Task: estimate the DFT (PBEsol) result for CuAl₂Se₄ [Fd3̄m, cubic].
Answer: longitudinal speed of sound in a polycrystal 4.694 km/s, transverse speed of sound in a polycrystal 2.233 km/s and elastic Debye temperature 274.6 K

Task: estimate the DFT (PBEsol) result for antiperovskite Sr₃PbO [Pm3̄m, cubic].
Answer: longitudinal speed of sound in a polycrystal 4.018 km/s, transverse speed of sound in a polycrystal 2.510 km/s and elastic Debye temperature 274.7 K

Experimentally, CdSe (P63mc) has a longitudinal speed of sound of 3.86 km/s (single crystal, 300 K, piezoelectrically active mode), a transverse speed of sound of 1.59 km/s and a Debye temperature of 180 K.
Task: estimate the PET-MAD-S 1.6 (machine-learned potential) result for B1 CdSe.
Answer: longitudinal speed of sound in a polycrystal 3.870 km/s, transverse speed of sound in a polycrystal 2.091 km/s and elastic Debye temperature 244.6 K

As measured, TaPtSi (Pnma) has a Debye temperature of 318 K (polycrystal, calorimetric, low-temperature specific heat).
Task: estimate the MACE-MPA-0 (machine-learned potential) result for TaPtSi [F4̄3m, cubic].
Answer: longitudinal speed of sound in a polycrystal 4.640 km/s, transverse speed of sound in a polycrystal 1.200 km/s and elastic Debye temperature 156.7 K

Q: What does MACE-MPA-0 (machine-learned potential) give for Mg₄SnSiO₈ [F4̄3m, cubic]?
A: The longitudinal speed of sound in a polycrystal is 8.062 km/s, the transverse speed of sound in a polycrystal is 4.445 km/s and the elastic Debye temperature is 667.0 K.

Task: estimate the SevenNet-0 (machine-learned potential) result for PdIn [Pm3̄m, cubic].
Answer: longitudinal speed of sound in a polycrystal 3.600 km/s, transverse speed of sound in a polycrystal 1.022 km/s and elastic Debye temperature 132.1 K

In the lab, unstrained BaTiO3 (P4mm) shows a longitudinal speed of sound of 5.5 km/s (sample density 5.6 g/cm3) and a transverse speed of sound of 3.16 km/s (ceramic, poled, 90° cut to poling axis).
Task: estimate the PET-MAD-S 1.6 (machine-learned potential) result for BaTiO₃ [Pm3̄m, cubic] (same cell size and shape as PbTiO₃).
Answer: longitudinal speed of sound in a polycrystal 7.698 km/s, transverse speed of sound in a polycrystal 4.527 km/s and elastic Debye temperature 649.2 K

Experiment gives Cu (Fm-3m) a longitudinal speed of sound of 5.01 km/s (298 K), a transverse speed of sound of 2270 m/s (298 K, rolled) and a Debye temperature of 315 K (fcc, mean value).
Task: estimate the PBE+D3(BJ) result for Cu [Fm3̄m, cubic] (remark: doubtful).
Answer: longitudinal speed of sound in a polycrystal 5.186 km/s, transverse speed of sound in a polycrystal 2.617 km/s and elastic Debye temperature 389.7 K

Task: estimate the DFT (PBEsol) result for In₂Al₂P₃As [Pm, monoclinic].
Answer: longitudinal speed of sound in a polycrystal 5.489 km/s, transverse speed of sound in a polycrystal 3.010 km/s and elastic Debye temperature 349.1 K

Task: estimate the SevenNet-0 (machine-learned potential) result for TiNi₃ [Pm3̄m, cubic] (same cell size and shape as FeNi₃).
Answer: longitudinal speed of sound in a polycrystal 6.472 km/s, transverse speed of sound in a polycrystal 2.991 km/s and elastic Debye temperature 450.5 K

Q: What does MACE-MPA-0 (machine-learned potential) give for Al₂AsSb [Cm, monoclinic] (Cm chemical order, 50% hetero-pairs)?
A: The longitudinal speed of sound in a polycrystal is 4.970 km/s, the transverse speed of sound in a polycrystal is 2.651 km/s and the elastic Debye temperature is 296.3 K.

Task: estimate the PET-OMat-S (machine-learned potential) result for Li2LaPb [Fm-3m].
Answer: longitudinal speed of sound in a polycrystal 3.248 km/s, transverse speed of sound in a polycrystal 1.935 km/s and elastic Debye temperature 225.3 K

Measurements on Co (Fm-3m) find a Debye temperature of 410 K (cubic). Measurements on Co (P63/mmc) find a longitudinal speed of sound of 5.88 km/s (293 K) and a transverse speed of sound of 3000 m/s.
Task: estimate the MEAM (force field) result for fcc Co.
Answer: longitudinal speed of sound in a polycrystal 5.946 km/s, transverse speed of sound in a polycrystal 3.162 km/s and elastic Debye temperature 472.2 K

Q: What does PET-OMat-S (machine-learned potential) give for VPtSi [F4̄3m, cubic] (same cell size and shape as VRuSi)?
A: The longitudinal speed of sound in a polycrystal is 5.003 km/s, the transverse speed of sound in a polycrystal is 1.855 km/s and the elastic Debye temperature is 251.4 K.

Task: estimate the SevenNet-0+D3(BJ) (machine-learned potential) result for Hg₃PO₄Br [P2₁3, cubic].
Answer: longitudinal speed of sound in a polycrystal 2.274 km/s, transverse speed of sound in a polycrystal 0.820 km/s and elastic Debye temperature 108.1 K

Q: What does PET-OMAD-S (machine-learned potential) give for PbNbO₃ [Pm3̄m, cubic] (same cell size and shape as BaNbO₃)?
A: The longitudinal speed of sound in a polycrystal is 5.396 km/s, the transverse speed of sound in a polycrystal is 2.579 km/s and the elastic Debye temperature is 362.0 K.